Computed values

HSE06 run on beta-TaNO (#14), at 20 GPa finished: computed lowest direct band-gap energy E_dir = 3.285 eV [observed: TaNO (P21/c) at ambient pressure: smallest direct gap 2.67 eV (powder, optical)]
r2SCAN-L run on intermetallic TaMoCo10 (#148) (remark: doubtful: it includes the strain energy of another functional's geometry) finished: E_form = 0.1 eV per atom
PBEsol run on ordered AgAlSTe0.5Se0.5 (#1), P1 order with 58% unlike pairs finished: energy per atom referenced to the P1-ordered phase with 67% unlike pairs = 62.28 meV/atom
PBEsol run on SrSn5Te6 (C2/m) finished: E_form = -0.5 eV per atom
G0W0+BSE run on C10H10Cl2CdN6O2 (#2) finished: binding energy of the first direct exciton = 2.213 eV, n(589 nm) with excitonic effects = 1.779
MS2 run on ZrMn2 (Fd-3m) finished: magnetization M = 0.5 Bohr magnetons per atom
r2SCAN run on intermetallic PdSn4 (#68) finished: mean atomic volume = 24 Å³/atom [observed: volume 23.55 Å³/atom (diffraction)]
HSE06 run on Zr4PdPtNi2Si4 (#6) finished: mean atomic volume = 17 Å³/atom
PBEsol run on BaSbH (#1) finished: d_max from Sb to its first coordination shell = 2.930 Å
r2SCAN run on AlGaSSe2 (#1) finished: E_form = -0.9 eV per atom
r2SCAN run on intermetallic MgY2Zn2Cd2 (#2), P-1 order with 29% unlike pairs finished: DOS near EF (about ±0.4 eV) = 0.566 states/eV per atom, energy relative to the ordered C2/m structure = 18.07 meV/atom
HSE06 run on K2CdSiTe4 (Fmm2), +2.25% biaxial strain in the (010) plane, other dimensions held finished: computed bandgap energy = 1.4 eV